First-principles data

Se1 Te5 Zr3 (P3m1, No. 156), neutral H interstitial, calculated in a cell of 36 atoms by HISS → DOS within ~0.4 eV of EF 0.151 states/eV per atom
As1 S4 Sc1 (P-1, No. 2) by vdW-DF2 → cell volume per atom 25.0 Å3/atom
Zr3Fe2Ir (P4/mmm), (110) surface, 9.0 Å film by HISS (remark: doubtful) → workfunction 4.10 eV
Cd4 Hg1 Se8 Zn3 (Cm, No. 8), neutral missing Cd atom (site 4 of 4), calculated in a cell of 32 atoms by MS-B86bl → calculated max. energy gap near EF 0.917 eV, calculated energy gap between occupied and unoccupied states 0.000 eV
La2 Mg1 O1 Y1 (P4/mmm, No. 123), neutral La-on-Mg antisite, 40-atom cell, μi = μi(pure element) by TM (remark: doubtful: it includes the strain energy of another functional's geometry) → defect formation energy 0.71 eV
As1 In4 P2 Sb1 (P3m1, No. 156), neutral missing In atom (next to 3 P and 1 Sb), 32-atom cell, μi = μi(pure element) by MS0 (remark: doubtful: it includes the strain energy of another functional's geometry) → defect formation energy 3.19 eV
Ga1 Se1 (C2/m, No. 12), nanosheet, 2L by SOGGA → calculated energy band gap 1.66 eV; vs expt.: Ga1 Se1 (trilayer, P-6m2): band gap = 2.3 eV (few layers, film, 3 layers, scanning tunnelling spectroscopy)
Fe1 Nb1 Ni2(100) (I4/mmm, No. 139), 7.2 Å thick film by HSEsol → total magnetic moment per atom 0.60 Bohr magnetons per atom
Mg1 Rh3 V2 (P4/mmm, No. 123) by r²SCAN+rVV10 → DOS within ~0.2 eV of EF 1.062 states/eV per atom
half-Heusler NaCdAs, substitutional Hg impurity at the Cd site, 6.25% Hg substitution by r2SCAN meta-GGA → a-axis lattice constant 6.553 Å, ⟨dNN⟩ (dopant site, 4-fold coordination) 2.877 Å, per-atom volume change ΔV/V0 0.089 %
Mg2Cd3S4Se (R3m), (11-20) surface, 6.2 Å film by r2SCAN meta-GGA → surface energy per unit area 0.54 J/m^2
Al1 Ir1 Sc2 (Fm-3m, No. 225), substitutional Y impurity at the Sc site, 1-in-16 replacement by HSE06 hybrid DFT → substitution energy E_sub 0.68 eV